Simulation summary

monoclinic Sb₂OS₂ (space group No. 12), freestanding sheet, 2L by SCAN => theoretical direct band gap 1.887 eV
quaternary Heusler AlCoFeV, neutral antisite Co on the Fe sublattice, 32-atom host supercell by PBEsol => DOS within ~0.4 eV of EF 0.861 states/eV per atom, spin polarisation in the vicinity of the Fermi level 42.08 %, net spin magnetic moment per cell 8.488 Bohr magnetons, maximum atom-resolved spin moment 0.866 Bohr magnetons
A15 Cr₃Si by LDA => DOS within ~0.4 eV of EF 0.685 states/eV per atom
orthorhombic GeSiO₄ (space group No. 65), (010) surface plane, 6.1 Å thick film by PBEsol => electron affinity (EA) 5.50 eV
tetragonal TiNbO₄ (space group No. 119), (100) surface plane, 7.8 Å thick film by HSE03 (remark: doubtful: this k-mesh is coarse for a metal) => work function 3.82 eV
tetragonal Cu₃PTe₄ (space group No. 121), Cd at the Cu position (site 1 of 2), on 1 of 12 sublattice sites by SevenNet-0 (machine-learned potential) (remark: doubtful: it relaxed to a cell whose proportions differ from the given one's by over 8%) => ΔE_sub -0.43 eV
tetragonal ZrHfO₄ (space group No. 115), neutral Zr vacancy defect, 24-atom supercell at -0.75% (001) epitaxial strain by LDA => net spin magnetic moment per cell 4 Bohr magnetons, maximum atom-resolved spin moment 0.359 Bohr magnetons
trigonal Mg₆Te₅Se (space group No. 157) by PBEsol => volume 32.1 Å3/atom
SrAl4 (space group I4/mmm), Zr substituting for Sr, 1 in 5 by optB88-vdW (remark: doubtful: it includes the strain energy of another functional's geometry) => ΔE_sub 2.19 eV
rhombohedral GaIn₂ScO₆ (space group No. 146), Cd at the Ga position, on 1 of 4 sublattice sites by PBE => theoretical largest energy gap near the Fermi level 1.951 eV, theoretical occupied-unoccupied gap 0.000 eV
trigonal ZnMg₂O₃ (space group No. 164), (11-20) surface plane, 9.0 Å thick film by PBE+U => theoretical Eg 1.66 eV
trigonal AlGaSb₂ (space group No. 156), neutral antisite Ga on the Sb sublattice (site 6 of 6), 36-atom host supercell by LDA => average outward relaxation of the first-neighbor shell around the defect -0.173 Å, largest displacement of a host atom 0.177 Å
tetragonal TiSn₂O₄ (space group No. 135), Bi at the Ti position, on 1 of 4 sublattice sites by revTPSS (remark: doubtful) => net spin magnetic moment per cell 0.352 Bohr magnetons, maximum atom-resolved spin moment 0.034 Bohr magnetons
rhombohedral Mo₃WZrHf (space group No. 160), neutral antisite Mo on the Hf sublattice, 24-atom cell, chemical potentials of the pure elements by PBEsol => defect formation enthalpy ΔHf 1.74 eV
orthorhombic ZnPd₂ (space group No. 62), (010) surface plane, 8.4 Å thick film by revPBE (remark: doubtful: it includes the strain energy of another functional's geometry) => E_surf 1.15 J m⁻²
D022 Al₃Zr, (100) surface plane, 4.0 Å thick film by r2SCAN => DOS within ~0.2 eV of EF 0.954 states/eV per atom
TaNbC2 (space group P4/mmm), (110) surface, 4.5 Å film by optB88-vdW => work function 3.76 eV
rhombohedral Ga₂TeSe (space group No. 160), freestanding sheet, 2L by LDA => theoretical direct band gap 0.831 eV; vs experiment: GaTe0.5Se0.5 (alloy, monoclinic, C2/m): band gap 1.8 eV (nanostructure, photoluminescence)
orthorhombic GaNi₂As (space group No. 26) by PBE => DOS within ~0.2 eV of EF 0.375 states/eV per atom
trigonal Mo₂AlKO₈ (space group No. 164) by PBE => volume 16.6 Å3/atom
rhombohedral Zr₃O (space group No. 167) by PBE => a 5.659 Å, c 15.63 Å; vs experiment: a = 5.63, c = 15.592 Å (diffraction)
trigonal YLa₃O₆ (space group No. 156), neutral O vacancy defect (site 4 of 6), 30-atom cell, chemical potentials of the pure elements by rSCAN (remark: doubtful: it includes the strain energy of another functional's geometry) => defect formation enthalpy ΔHf 6.96 eV
HfSn3O8 (space group Pmmm) by mBJ => theoretical largest energy gap near the Fermi level 3.484 eV, theoretical occupied-unoccupied gap 3.484 eV
2H-WTe₂, freestanding sheet, 2L by rev-vdW-DF2 => reciprocal of the direction-averaged inverse hole effective mass 0.422 m0
BiSb₃Se₂Te₄, neutral Se vacancy defect (next to 2 Bi and 4 Sb) in a sheet, 20-atom host supercell by PBEsol => VBM depth below vacuum 4.44 eV
hexagonal NbTa₂N₃ (space group No. 190) by PBE => DOS within ~0.4 eV of EF 0.118 states/eV per atom
FeB-type YNi (space group Pnma), (001) surface, 5.4 Å film by PBE (remark: doubtful: the k-mesh, or the interpolation on it, may be too coarse) => DOS within ~0.2 eV of EF 0.581 states/eV per atom
orthorhombic Ga₃In₂P₅ (space group No. 44) by PBE => heat of formation -0.33 eV/atom
trigonal AlGaInAs₃ (space group No. 156), (11-20) surface plane, 8.2 Å thick film by HSE06@PBE => VBM depth below vacuum 5.45 eV
cubic Ga₄ZnCdO₈ (space group No. 216), Ni at the Ga position, on 1 of 8 sublattice sites by LDA (remark: doubtful: it includes the strain energy of another functional's geometry) => ΔE_sub 3.14 eV
RuAl2Co (space group Fm-3m), (110) surface, 8.2 Å film by PBE (remark: doubtful: it includes the strain energy of another functional's geometry) => E_surf 2.24 J m⁻²
wurtzite CuI, (10-10) surface plane, 14.9 Å thick film by HSE06 => theoretical direct band gap 2.783 eV; vs experiment: bulk CuI (F-43m): band gap 3.1 eV (approximate value)